Simulation summary

As measured, Si (Fd-3m) has a longitudinal speed of sound of 8.43 km/s (approximate), a transverse speed of sound of 5.34 km/s and a Debye temperature of 645 K (single crystal, 280 K). We ran DFT (PBEsol) on hexagonal diamond Si and found that its isotropic aggregate VP is 8.655 km s⁻¹, its shear sound speed (polycrystalline) is 5.093 km s⁻¹ and its θD from elastic constants is 619.0 K.

We ran DFT (PBEsol) on SrCu2Se2 [I4/mmm, tetragonal] and found that its C33 is 117.4 GPa, its C44 is 14.75 GPa, its νH is 0.346, its isotropic aggregate VP is 3.968 km s⁻¹, its shear sound speed (polycrystalline) is 1.927 km s⁻¹ and its θD from elastic constants is 239.7 K.

In the lab, VRu (Pm-3m) shows a volume of 13.50 Å³/atom (diffraction). When B2 VRu [Pm-3m, cubic] is calculated with DFT (PBE), the V/N is 13.6 Å3/atom.

As measured, unstrained SrO (Fm-3m) has a volume of 14.99 Å³/atom (diffraction). When NaCl-type SrO ((001) plane strained biaxially by +2.25%) is calculated with DFT-LDA, the V/N is 16.9 Å3/atom.

We ran DFT (PBE) on cubic elpasolite Cs2NaYF6 (remark: doubtful) and found that its direction-averaged hole mass mh (harmonic mean) is 7.315 mₑ.

When AlAs (F-43m) is measured, the band gap is 2.16 eV. We ran GW (G0W0 from PBEsol) on AlAs and found that its calculated band gap is 1.98 eV.

When NbCu [I4_1/amd, tetragonal] is calculated with DFT (PBEsol), the D_calc is 8.869 g/cm3, the average nearest-neighbor distance is 2.671 Å, the a is 3.777 Å, the unit-cell parameter c is 8.214 Å and the mean Cu-site bond distance (CN = 12) is 2.750 Å.

We ran DFT (PBEsol) on Ga4SbAs3 [P-43m, cubic] and found that its isotropic aggregate VP is 4.640 km s⁻¹, its shear sound speed (polycrystalline) is 2.689 km s⁻¹ and its θD from elastic constants is 307.5 K.

We ran PET-OMAD-S (machine-learned potential) on Hf4C3N [Pm-3m, cubic] and found that its V/N is 12.0 Å3/atom.

When hexagonal Na3Sb [P6_3/mmc, hexagonal] is calculated with DFT (PBEsol), the bulk modulus K is 20 GPa.

We ran PW91 on Nb2BAs [P63/mmc] and found that its DOS within ~0.2 eV of EF is 0.294 states/eV per atom.

We ran DFT (PBEsol) on AgAl4 [I4/m] and found that its calculated band gap is 0.00 eV.

When HfMoVC2 [R3m, rhombohedral] is calculated with SevenNet-0 (machine-learned potential) (remark: without LO-TO splitting), the top zone-centre optical mode is 625 cm⁻¹.

We ran DFT (PBEsol) on VNbC [I-4m2, tetragonal] and found that its V/N is 12.6 Å3/atom.

When GaBNP [P3m1, trigonal] ((0001) plane strained biaxially by +3%) is calculated with DFT (PBEsol), the bulk modulus K is 134 GPa.

We ran revPBE on Ba4TeS3 [Pm-3m] and found that its energy of mixing ΔE_mix (reference states: BaS and BaTe, both in space group Fm-3m) is 70.40 meV/atom.

When PbZnS2 [P-4m2] is calculated with r2SCAN meta-GGA, the calculated band gap is 0.90 eV.

When Sr2CuO3 [Immm] (on the lattice of Sr2PdO3) is calculated with r2SCAN meta-GGA, the DOS within ~0.2 eV of EF is 0.119 states/eV per atom.

When TiW3Al2C2 [P3m1] is calculated with revPBE, the DOS within ~0.2 eV of EF is 0.431 states/eV per atom.

We ran DFT (PBEsol) on InAl2P2N [P3m1] and found that its V/N is 18.6 Å3/atom.

We ran r2SCAN meta-GGA on B1 SrS (-1.2% axial strain in the [111] direction) and found that its direction-averaged hole mass mh (harmonic mean) is 0.612 mₑ.

Experimentally, unstrained Cu (Fm-3m) has a resistivity of 1.72 μΩ cm (bulk) and an electron–phonon coupling constant of 0.08 (femtosecond pump-probe reflectivity). Experimentally, unstrained Cu (fcc, Fm-3m) has a resistivity of 1.72 μΩ cm (293 K). When Cu (uniaxial ε_[111] = +3%, ε⊥ = 0) is calculated with DFT (PBEsol), the ab-plane electron-phonon resistivity at 300 K is 1.796 micro-ohm cm, the phonon resistivity ρph parallel to c at T = 300 K is 1.897 micro-ohm cm, the electron-phonon coupling strength λ is 0.128 and the mean free path of electrons at 300 K is 37.54 nm.

When HfMoSi [P3m1, trigonal] is calculated with DFT (PBEsol), the C13 is 136.2 GPa, the C33 is 246.3 GPa, the C44 is 81.04 GPa, the direction-averaged ωp is 4.281 eV, the basal-plane Drude plasma energy ħω_p is 4.582 eV and the bare c-axis plasma frequency ωp,c is 3.605 eV.

We ran DFT (PBE) on NbV3 [Fm-3m, cubic] and found that its calculated band gap is 0.00 eV.